Calculated properties

| Compound | Space group | System | experimental value | Theory | Remark | Result |
|---|---|---|---|---|---|---|
| CuAsSe₂ | P4̄m2, tetragonal | - | CuAsSe2 (phase not stated): formation enthalpy = -73.8 kJ/mol (298 K, EMF) | LDA | doubtful: it includes the strain energy of another functional's geometry | enthalpy of formation 0.02 eV/atom |
| Ga₄Cu₄S₃Se₅ | P3m1, trigonal | - | - | LDA | - | atomic volume 20.3 Å³ per atom |
| CaI2 | P63mc | - | CaI2 (P-3m1): band gap = 6.0 eV | HSE06@PBE | - | theoretical band gap 4.61 eV |
| SnZrPb₂O₆ | P4/mmm, tetragonal | - | - | r²SCAN | - | theoretical band gap 2.87 eV |
| K₂S₂O₄ClF | Pm, monoclinic | -2% uniaxial strain along [100] | - | HSE06@PBE | - | theoretical band gap 2.64 eV |
| Cd₂PI | P3m1, trigonal | +3% uniaxial strain along [11-20], other dimensions held | - | LDA | - | lowest zone-centre optic mode frequency (negative when imaginary) 29.01 cm-1 |
| CuAu-ordered GaP₀.₅As₀.₅ | P4̄m2, tetragonal | - | - | PBEsol | - | lowest zone-centre optic mode frequency (negative when imaginary) 85.41 cm-1 |
| KYZr2O6 | P4/mmm | on the lattice of KLaZr2O6 | - | SCAN | - | average electron effective mass 0.55 m0 |
| ordered In₀.₅Ga₀.₅N | Pmn2₁, orthorhombic | - | - | r²SCAN | - | volumetric mass density 6.615 g cm⁻³; average nearest-neighbor distance 1.993 Å; a 3.339 Å; cell length b 6.762 Å; c lattice constant 4.726 Å; average nearest-neighbor distance at the 4-coordinate N site 2.059 Å |
| ScGa₃O₆ | R32, rhombohedral | - | - | r²SCAN | - | volumetric mass density 5.724 g cm⁻³; average nearest-neighbor distance 1.955 Å; a 5.069 Å; c lattice constant 27.39 Å |
| IrPt2NiAl4 | Pmm2 | - | - | PBE | - | theoretical band gap 0.00 eV |
| Ni₃Fe₉Lu₂Sb₇ | P6̄, hexagonal | - | - | PBE | - | largest local magnetic moment (spin contribution) 2.640 μ_B |
| SrFeCO2 | P4/mmm | -3% uniaxial strain along [001] | - | PBEsol | doubtful | elastic strain energy 14.26 meV/atom |
| SnEuN₂ | P3m1, trigonal | +1.6% biaxial strain in the (0001) plane, other dimensions held | - | PBE | - | average nearest-neighbor distance 2.190 Å; shortest N–neighbor distance in the first coordination shell 2.065 Å; longest N–X distance (X = first-shell neighbor) 2.543 Å |
| GeSi3 | Fmm2 | - | - | LDA | - | atomic volume 21.2 Å³ per atom |
| ordered Zr₀.₆Ti₀.₄O₂ | I4/mmm, tetragonal | - | - | r²SCAN+rVV10 | - | average electron effective mass 2.10 m0 |
| Ni₃PdSi₄ | Pm, monoclinic | - | - | GFN1-xTB (tight binding) | doubtful: it relaxed to a cell whose proportions differ from the given one's by over 8%; without LO-TO splitting | top zone-centre optical mode 320 cm-1 |
| ZnMn4O8 | R-3m | - | - | SevenNet-l3i5 (machine-learned potential) | - | atomic volume 12.0 Å³ per atom |
| IrMo | P6̄m2, hexagonal | - | IrMo (Pmma): volume = 14.64 Å³/atom (diffraction) | PBEsol | - | atomic volume 14.5 Å³ per atom |
| RuHfSr₂O₆ | P4/mmm, tetragonal | - | - | r²SCAN+rVV10 | - | atomic volume 12.9 Å³ per atom |
| Al₃GaIn₄N₈ | Cm, monoclinic | - | - | HSE06@PBE | - | theoretical Eg^dir 1.729 eV |
| cadmium monosulfide (CdS) | P6₃mc, hexagonal | - | CdS (zincblende, F-43m): band gap = 2.4 eV (300 K, direct) | HSE06 | - | theoretical Eg^dir 2.241 eV |
| Bi₂LaLiO₇ | I4̄m2, tetragonal | +1.8% shear strain between [100] and [001] | - | LDA | - | elastic strain energy 0.273 meV/atom; shear stress 0.354 GPa |
| t-hafnium(IV) oxide | - | - | HfO2 (monoclinic, P21/c): smallest direct gap = 5.61 eV (powder, 300 K, diffuse reflectance) | GW (G0W0@PBE) | - | theoretical Eg^dir 6.385 eV |
| AlNaCs₂Cl₆ | Fm3̄m, cubic | - | - | LAK | - | theoretical band gap 5.08 eV |
| SnPt2S2Te3Se | - | sheet, +2.4% uniaxial strain along a shortest lattice vector, other dimensions held | - | r²SCAN | doubtful | conduction band minimum below the vacuum level 4.18 eV |
| Ta3V | P2/m | +1.6% biaxial strain in the (001) plane | - | PBEsol | - | a 2.848 Å; cell length b 4.592 Å; c lattice constant 5.234 Å; volumetric mass density 14.65 g cm⁻³; average nearest-neighbor distance 2.730 Å; shortest Ta–neighbor distance in the first coordination shell 2.718 Å |
| Pt₃CoHf₂Si₄ | C222, orthorhombic | - | - | PBE | - | magnetization M 0.08 μB/atom |
| ordered Mg₀.₈Zn₀.₂S | I4/m, tetragonal | - | - | MACE-MPA-0 (machine-learned potential) | without LO-TO splitting | top zone-centre optical mode 281 cm-1 |
| Ti₂PbSrO₆ | P4mm, tetragonal | - | Pb0.5Sr0.5TiO3 (alloy): optical gap = 3.55 eV (film) | GW (G0W0@PBE) | - | theoretical band gap 3.29 eV |
| ruthenium tetraoxide (RuO₄) | C2/c, monoclinic | - | - | LDA | - | atomic volume 13.0 Å³ per atom |
| InBiS₂Te | Imm2, orthorhombic | at 2 GPa | - | PBE | - | a 7.098 Å; cell length b 7.211 Å; c lattice constant 11.97 Å; volumetric mass density 5.589 g cm⁻³; average nearest-neighbor distance 2.623 Å; shortest S–neighbor distance in the first coordination shell 2.513 Å |